First-principles data

When CaCuSb (P63/mmc) is measured, the volume is 23.29 Å³/atom (diffraction). According to PET-MAD-S 1.6 (machine-learned potential), CaCuSb in P63/mmc, #194 has a cell volume per atom of 23.4 A^3/atom. At the LDA level, Ca2CdPt4Ge3 in P-4m2, #115 shows a cell volume per atom of 18.6 A^3/atom. In the lab, CuGaO2 (R-3m) shows a volume of 11.32 Å³/atom (diffraction). At the PET-MAD-S 1.6 (machine-learned potential) level, delafossite copper gallium oxide shows a cell volume per atom of 10.9 A^3/atom. At the SevenNet-l3i5 (machine-learned potential) level, LaYZn2Ga2 in P-3m1, #164 shows a cell volume per atom of 22.1 A^3/atom. At the r²SCAN level, Pd3ZnO6 in Cmmm, #65 (-1% uniaxial deformation along [010]) shows a cell volume per atom of 11.0 A^3/atom. According to r²SCAN, Hg2Cd2S2TeSe in Cm (R3m order) has a cell volume per atom of 29.0 A^3/atom. According to PET-OMat-S (machine-learned potential), VNi7 in Fm-3m (+2% biaxial strain in the (001) plane) has a cell volume per atom of 11.1 A^3/atom. At the r2SCAN+D3(BJ) level, AlBN2 in P21/m, #11 shows a cell volume per atom of 11.0 A^3/atom. At the r²SCAN level, KGdO2 in R-3m, #166 shows a cell volume per atom of 16.6 A^3/atom. According to r²SCAN, Pb2BeSTe2 in I4/mmm has a cell volume per atom of 30.8 A^3/atom. According to PET-MAD-S 1.6 (machine-learned potential), La4PSe3 in I4/mmm (+2.25% biaxial strain in the (001) plane) has a cell volume per atom of 29.3 A^3/atom. At the MACE-MPA-0 (machine-learned potential) level, Rb2K2AgAuP2 in Pm (+0.75% biaxial strain in the (010) plane) shows a cell volume per atom of 30.3 A^3/atom.